Calculated properties

crystal, symmetry, case, method, remark, calculated lowest direct band-gap energy E_dir [eV], lab value
Sn3GeSi2N8, Pm, at 6 gigapascals, HSE06@PBE, doubtful: the cell may not be fully relaxed, 2.691, -
Li4I3Cl, Pm-3m, -, PBE+D3, -, 4.368, -
SrAl2SnO6, I-42m, -, GGA-PBE, -, 0.984, -
Si3P4, P63/m, at 1 gigapascals, r²SCAN, -, 0.198, -
Cs2AgYBr6, Fm-3m, -, r²SCAN+SOC, -, 4.177, -
magnesium metaniobate (MgNb2O6), P42/mnm, -1.5% (001) biaxial strain, HSE06@PBE, -, 4.284, "unstrained MgNb2O6 (Pbcn): optical gap = 4.2 eV (single crystal, 15 K, optical absorption edge)"
GeSi2O6, C2, "+2.4% [100] uniaxial strain, lateral dimensions fixed", LDA, -, 4.541, -
MgZn3O4, Pmm2, +1.5% (001) biaxial strain, GW (G₀W₀@PBEsol), -, 2.344, "MgZn3O4 (alloy, P63mc): band gap = 3.83 eV (film, optical absorption)"
rock-salt silver monobromide, Fm-3m, -, r²SCAN+D3(BJ), -, 3.262, "AgBr (phase not stated): smallest direct gap = 4.44 eV (4.2 K, exciton peak plus binding energy, optical absorption)"
Ba3P6N8O6, P-3, +3% shear deformation between [1-100] and [11-20], GGA-PBE, -, 4.743, -
MgSc2PbO6, P-6m2, -, HSEsol, -, 1.916, -
ScGe2SbS5, -, "sheet, -1% uniaxial strain along a shortest lattice vector", r²SCAN, -, 1.023, -